When Ac₂RuPtGe₂ (actinium ruthenium platinum germanide) (space group Imm2, no. 44) is calculated with DFT (r2SCAN), the formation energy per atom is -0.86 eV per atom. We ran DFT (PBE) on BaSrPt4 (space group F-43m) and found that its mean atomic volume is 21.0 Å^3/atom. We ran r²SCAN+rVV10 on BaCdOSe (space group P6₃mc, no. 186) and found that its shallow-acceptor binding energy (hydrogenic effective-mass model) is 188.76 meV, its a_B* of a hydrogen-like acceptor is 3.8 Å, its shallow-donor binding energy in the hydrogenic effective-mass approximation is 32.79 meV, its a_B* of a hydrogen-like donor is 20.5 Å and its total (electronic + ionic) dielectric constant ε_0 for screening of a point charge is 10.7. When the H interstitial in Cs₂SiS₃ (space group C2/m, no. 12) is calculated with r²SCAN+rVV10, against HSE06's band edges, the H_i donor level below the CBM is 2.19 eV, the acceptor transition level relative to the valence band maximum is 1.87 eV and the depth of the deepest CTL from the closest band edge is 1.87 eV. We ran DFT (r2SCAN) on SbO(PO₄) (space group C2/c, no. 15) and found that its magnetization M is 0.00 μB per atom. When Mg₂AlTaO₆ (magnesium aluminum tantalum oxide) (space group R3, no. 146) is calculated with DFT (r2SCAN) (remark: without LO-TO splitting), the highest optical phonon frequency at Γ is 780 cm⁻¹. When NaNbTe2 (space group P63/mmc) is calculated with r²SCAN+rVV10, the formation energy per atom is -0.77 eV per atom. We ran PBE barriers and bonds in kinetic Monte Carlo on Au/Pd(100) (T = 300 K, F = 0.02 ML/s) and found that its log₁₀ of the island density N in cm⁻² is 12.73 and its exposed seed fraction at a nominal coverage of 1 ML is 3.70 %. We ran DFT (r2SCAN) on LiCaH3 (space group I4/mcm) and found that its ρ_calc is 1.72 g cm⁻³, its ΔE vs. competing phases is 26 meV atom⁻¹ and its cohesive energy (E_coh) is 2.70 eV per atom. When K₄NaAlS₄ (potassium sodium aluminum sulfide) (space group I222, no. 23) is calculated with an estimate of Eu²⁺'s light (r²SCAN+U ΔSCF and a learned potential's force constants), the estimated Stokes shift of divalent europium luminescence is 0.37 eV and the estimated FWHM of the Eu²⁺ emission band at 300 K is 239 meV. When Y₂PdZn intermetallic (space group Fm3̄m, no. 225) is calculated with DFT (PBEsol), the ρ_calc is 6.82 g cm⁻³ and the density of states at the Fermi level is 0.53 per eV per atom. When Pd₈In₂Po (space group P4/mmm, no. 123) is calculated with DFT (r2SCAN), the magnetization M is 0.00 μB per atom.